Formula, Space group, Functional, Average volume per atom [Å³ per atom], experiment
V₃Te₄Se₂, C2/m, r2SCAN+rVV10, 24.4, -
CuHfSiAs, P4/nmm, r2SCAN+rVV10, 15.7, -
Li3Pb, Fm-3m, r2SCAN, 18.5, volume 18.69 Å³/atom (diffraction)
spinel In₂CdO₄, Fd-3m, HSE06, 13.9, volume 13.75 Å³/atom (diffraction)
RuTi₅, P4/mmm, r2SCAN, 16.4, -
Pd₃Zr, Pm-3m, r2SCAN, 16.0, Pd3Zr (P63/mmc): volume 15.74 Å³/atom (diffraction)
SnCu₂Tl₂S₄, Ibam, PBEsol, 21.9, "volume 22.58 Å³/atom (175 K, diffraction)"
hexagonal Gd2O2S, P-3m1, r2SCAN, 17.2, "volume 17.15 Å³/atom (293 K, diffraction)"
HfBe₈Ag₁₆Si₇Te₃₂, I-4, HSEsol, 27.4, -
Cd₁₁TcAs₂₄, C222, r2SCAN+rVV10, 24.6, -
AlLa₃S₆, Cmc2₁, HSE06, 26.1, -
IrLaO₃, Pnma, r2SCANh, 12.6, -